{"compound": "wurtzite-structure Al0.67Sc0.33N with 8.33% of its cation sites occupied by Ga", "system": "(0001) thin film under -2% biaxial strain, one quasirandom Al28Sc16Ga4N48 supercell", "method": "DFT-PBEsol", "remark": "not checked against measurements", "unit-cell dimension a [Å]": 3.206, "c-axis lattice parameter [Å]": 5.132}
{"compound": "anion-substituted WZ Zn0.67Mg0.33O ([S] = 4.17% of anions)", "system": "fully relaxed, single Zn32Mg16O46S2 SQS", "method": "DFT-PBEsol", "remark": "not checked against measurements", "unit-cell dimension a [Å]": 3.267, "c-axis lattice parameter [Å]": 5.214}
{"compound": "SrPd4B", "space_group": "Pnma", "system": "short axis b, intermediate axis a, long axis c", "method": "DFT (r2SCAN)", "length of lattice vector a [Å]": 6.088, "lattice parameter b [Å]": 5.531, "c-axis lattice parameter [Å]": 11.906}
{"compound": "polar Pca2₁ phase of HfO2 doped with N on 3.12% of anion sites and compensated by vacancies on 1.56% of O sites", "system": "(001) film under +2% biaxial epitaxial strain, Hf32O61N2 cell", "method": "DFT-PBEsol", "remark": "not checked against measurements", "unit-cell dimension a [Å]": 5.329, "lattice constant b [Å]": 5.120, "c-axis lattice parameter [Å]": 5.000}
{"compound": "alpha2-Au3Zn", "system": "lattice constants ordered c < b < a", "method": "DFT (r2SCAN)", "length of lattice vector a [Å]": 16.653, "lattice parameter b [Å]": 5.660, "c-axis lattice parameter [Å]": 5.644, "measured": "a = 16.65, b = 5.585, c = 5.594 Å (diffraction, on the paper's own axes)"}
{"compound": "wurtzite Al0.67Sc0.33N with Mg on 8.33% of the cation sites and Ti on 8.33% of the cation sites", "system": "stress-free, one quasi-random Al24Sc16Ti4Mg4N48 cell", "method": "hybrid DFT (HSE06)", "remark": "not checked against measurements", "unit-cell dimension a [Å]": 3.322, "c-axis lattice parameter [Å]": 4.935}
{"compound": "MgAl2Si2", "space_group": "P-3m1", "method": "DFT (r2SCAN)", "length of lattice vector a [Å]": 4.062, "c-axis lattice parameter [Å]": 6.678, "measured": "MgAl2Si2 (P-3m1): a = 4.05, c = 6.74 Å (nanostructure)"}
{"compound": "ZnO in the flat-layer P6_3/mmc-type hexagonal structure (planarity imposed), 66.7% of cation sites occupied by Mg", "system": "fully relaxed, single Mg32Zn16O48 SQS", "method": "DFT (r2SCAN)", "remark": "not checked against measurements", "unit-cell dimension a [Å]": 3.471, "c-axis lattice parameter [Å]": 4.251}
{"compound": "rutile TiO2 with 2 Al for Ti and 1 O vacancy in 8 formula units", "system": "lowest arrangement found, (101) film strained 50% of the way to the lattice of SnO2, space group P1, the ideal rutile cell's axes", "method": "DFT (LDA)", "remark": "not checked against measurements", "length of lattice vector a [Å]": 4.589, "lattice parameter b [Å]": 4.615, "c-axis lattice constant [Å]": 2.909, "formula-unit volume [Å^3]": 30.77, "largest deviation of α, β or γ from 90° [degrees]": 2.1}
{"compound": "orthorhombic Pca2₁ Hf0.5Zr0.5O2", "system": "(101) thin film under -1% biaxial strain, one quasirandom Hf16Zr16O64 supercell", "method": "DFT-PBEsol", "remark": "not checked against measurements", "unit-cell dimension a [Å]": 5.241, "lattice constant b [Å]": 4.984, "c-axis lattice parameter [Å]": 5.052}
{"compound": "wurtzite Al0.75Sc0.25N with 4.17% Zn on the cation sublattice and 4.17% O on the anion sublattice", "system": "fully relaxed, single Al34Sc12Zn2N46O2 SQS", "method": "DFT (r2SCAN)", "remark": "not checked against measurements", "unit-cell dimension a [Å]": 3.224, "c-axis lattice parameter [Å]": 5.031}
{"compound": "wurtzite AlN with Zn on 33.3% of the cation sites and V on 16.7% of the cation sites", "system": "stress-free, one quasi-random Al24Zn16V8N48 cell", "method": "DFT (LDA)", "remark": "not checked against measurements", "unit-cell dimension a [Å]": 3.140, "c-axis lattice parameter [Å]": 5.013}
{"compound": "polar orthorhombic (Pca21) Hf0.5Zr0.5O2 with Ca on 6.25% of the cation sites and compensating vacancies on 3.12% of the O sites", "system": "(001) film at 0% biaxial strain, one quasi-random Hf15Zr15Ca2O62 cell", "method": "DFT (r2SCAN)", "remark": "not checked against measurements", "unit-cell dimension a [Å]": 5.272, "lattice constant b [Å]": 5.056, "c-axis lattice parameter [Å]": 5.118}
{"compound": "Zn/Ti co-doped zinc-blende Al0.67Sc0.33N (4.17% Zn and 4.17% Ti, as fractions of cation sites)", "system": "fully relaxed, single Al28Sc16Ti2Zn2N48 SQS", "method": "DFT-PBEsol", "remark": "not checked against measurements", "unit-cell dimension a [Å]": 4.548}
{"compound": "Al-substituted rutile TiO2 (8-f.u. supercell, 2 Al_Ti, 1 oxygen vacancy)", "system": "lowest-energy configuration found, (101) film strained 50% of the way to the RuO2 lattice, space group P1, ideal rutile axes", "method": "DFT-PBEsol", "remark": "not checked against measurements", "length of lattice vector a [Å]": 4.561, "lattice parameter b [Å]": 4.508, "c-axis lattice constant [Å]": 2.953, "formula-unit volume [Å^3]": 30.34, "largest deviation of α, β or γ from 90° [degrees]": 1.9}
{"compound": "ZB ZnO containing 8.33% strontium (cation basis)", "system": "fully relaxed, single Zn44Sr4O48 SQS", "method": "DFT (LDA)", "remark": "not checked against measurements", "unit-cell dimension a [Å]": 4.556}
{"compound": "polar orthorhombic (Pca21) HfO2 with Pb on 6.25% of the cation sites and compensating vacancies on 3.12% of the O sites", "system": "fully relaxed, single Hf30Pb2O62 SQS", "method": "DFT-PBEsol", "remark": "not checked against measurements", "unit-cell dimension a [Å]": 5.260, "lattice constant b [Å]": 5.009, "c-axis lattice parameter [Å]": 5.079}
{"compound": "wurtzite AlN with Ca on 8.33% of the cation sites and Zr on 8.33% of the cation sites", "system": "(0001) film at -2% biaxial strain, one quasi-random Al40Ca4Zr4N48 cell", "method": "DFT (LDA)", "remark": "not checked against measurements", "unit-cell dimension a [Å]": 3.125, "c-axis lattice parameter [Å]": 5.089}
{"compound": "polar orthorhombic (Pca21) HfO2 with Si on 6.25% of the cation sites", "system": "(111) film at -1% biaxial strain, one quasi-random Hf30Si2O64 cell", "method": "r2SCAN+rVV10", "remark": "not checked against measurements", "unit-cell dimension a [Å]": 5.257, "lattice constant b [Å]": 4.972, "c-axis lattice parameter [Å]": 5.011}
{"compound": "wurtzite-structure GaN with 16.7% of its cation sites occupied by Sc", "system": "(0001) thin film under -1% biaxial strain, one quasirandom Ga40Sc8N48 supercell", "method": "DFT-PBEsol", "remark": "not checked against measurements", "unit-cell dimension a [Å]": 3.206, "c-axis lattice parameter [Å]": 5.241}
{"compound": "zinc blende ZnO with Cd on 33.3% of the cation sites", "system": "stress-free, one quasi-random Zn32Cd16O48 cell", "method": "DFT-PBEsol", "remark": "not checked against measurements", "unit-cell dimension a [Å]": 4.707}
{"compound": "ZnO in the flat-layer P6_3/mmc-type hexagonal structure (planarity imposed), 50% of cation sites occupied by Mg", "system": "pinned to the wurtzite polymorph's (0001) surface mesh, biaxial in-plane strain of -3%, cation disorder from a single Zn24Mg24O48 SQS", "method": "DFT (LDA)", "remark": "not checked against measurements", "unit-cell dimension a [Å]": 3.119, "c-axis lattice parameter [Å]": 5.239}
{"compound": "Pd3As", "space_group": "I-4", "method": "DFT (r2SCAN)", "length of lattice vector a [Å]": 10.060, "c-axis lattice parameter [Å]": 4.840, "measured": "a = 9.986, c = 4.83 Å (DO_e)"}
{"compound": "perovskite SrTiO3 with 1 La for Sr and 1 Li for Sr in 8 formula units", "system": "lowest arrangement found, stress-free, space group Amm2, pseudocubic axes a ≤ b ≤ c", "method": "r2SCAN+rVV10", "remark": "not checked against measurements", "length of lattice vector a [Å]": 3.856, "lattice parameter b [Å]": 3.910, "c-axis lattice constant [Å]": 3.910, "formula-unit volume [Å^3]": 58.94, "mean interoctahedral B–X–B bond angle [degrees]": 166.9, "largest deviation of α, β or γ from 90° [degrees]": 0.6}
{"compound": "rock salt Al0.75Sc0.25N with Lu on 2.08% of the cation sites", "system": "stress-free, one quasi-random Al35Sc12LuN48 cell", "method": "DFT (r2SCAN)", "remark": "not checked against measurements", "unit-cell dimension a [Å]": 4.194}
{"compound": "180° DW on (10-10) in wurtzite-type Al0.417Ga0.583N", "system": "IDB* (zigzag) domain wall, one random supercell of 216 sites, no configurational averaging", "method": "r2SCAN+rVV10", "single-domain lattice constant a [Å]": 3.145, "single-domain lattice constant c [Å]": 5.099}
{"compound": "AlN in the flat-layer P6_3/mmc-type hexagonal structure (planarity imposed), 33.3% of cation sites occupied by Lu", "system": "pinned to the wurtzite polymorph's (0001) surface mesh, biaxial in-plane strain of -1%, cation disorder from a single Al32Lu16N48 SQS", "method": "r2SCAN+rVV10", "remark": "not checked against measurements", "unit-cell dimension a [Å]": 3.278, "c-axis lattice parameter [Å]": 4.774}
{"compound": "Ruddlesden-Popper Sr3Ti2O7", "system": "(001) film at +0.5% biaxial strain, space group I4/mmm, the ideal Ruddlesden-Popper cell's axes a ≤ b", "method": "DFT-PBEsol", "remark": "not checked against measurements", "length of lattice vector a [Å]": 3.906, "lattice parameter b [Å]": 3.906, "c-axis lattice constant [Å]": 20.156, "formula-unit volume [Å^3]": 153.74, "mean interoctahedral B–X–B bond angle [degrees]": 178.5}
{"compound": "wurtzite AlN with Be on 12.5% of the cation sites and compensating vacancies on 4.17% of the N sites", "system": "stress-free, one quasi-random Al42Be6N46 cell", "method": "DFT (LDA)", "remark": "not checked against measurements", "unit-cell dimension a [Å]": 3.074, "c-axis lattice parameter [Å]": 4.906}
{"compound": "polar orthorhombic (Pca21) HfO2 with Gd on 6.25% of the cation sites and compensating vacancies on 1.56% of the O sites", "system": "(001) thin film under -2% biaxial strain, one quasirandom Hf30Gd2O63 supercell", "method": "DFT (LDA)", "remark": "not checked against measurements", "unit-cell dimension a [Å]": 5.095, "lattice constant b [Å]": 4.896, "c-axis lattice parameter [Å]": 5.103}
{"compound": "wurtzite AlN with 2.08% Zn on the cation sublattice and 2.08% O on the anion sublattice", "system": "fully relaxed, single Al47ZnN47O SQS", "method": "DFT (LDA)", "remark": "not checked against measurements", "unit-cell dimension a [Å]": 3.090, "c-axis lattice parameter [Å]": 4.949}
{"compound": "polar orthorhombic (Pca21) HfO2 with Ga on 18.8% of the cation sites and compensating vacancies on 4.69% of the O sites", "system": "fully relaxed, single Hf26Ga6O61 SQS", "method": "hybrid DFT (HSE06)", "remark": "not checked against measurements", "unit-cell dimension a [Å]": 5.229, "lattice constant b [Å]": 5.005, "c-axis lattice parameter [Å]": 5.060}